First-principles data

PO<sub>2</sub> (No. 204)
functional: rVV10
cell volume per atom: 15.0 A^3/atom

Al<sub>5</sub>P<sub>2</sub>AsBi<sub>2</sub> (No. 5)
functional: r2SCAN meta-GGA
cell volume per atom: 25.0 A^3/atom

Mg6CdZn (I4/mmm)
functional: mBEEF
cell volume per atom: 20.9 A^3/atom

CaRuO4 (I41/a), -0.5% biaxial strain in the (001) plane
functional: HSE06 hybrid DFT
cell volume per atom: 13.0 A^3/atom

trigonal BaSi2 (P-3m1)
functional: r2SCAN meta-GGA
cell volume per atom: 25.5 A^3/atom
experiment: volume 25.20 Å³/atom (diffraction)

CdZn2S2Se (C222)
functional: r2SCAN meta-GGA
cell volume per atom: 20.2 A^3/atom

CaSnSe2 (C2/m)
functional: rev-vdW-DF2
cell volume per atom: 27.4 A^3/atom

La<sub>3</sub>Se<sub>2</sub>SF<sub>3</sub> (No. 155)
functional: PET-MAD-S 1.6+D3(BJ) (machine-learned potential)
cell volume per atom: 20.6 A^3/atom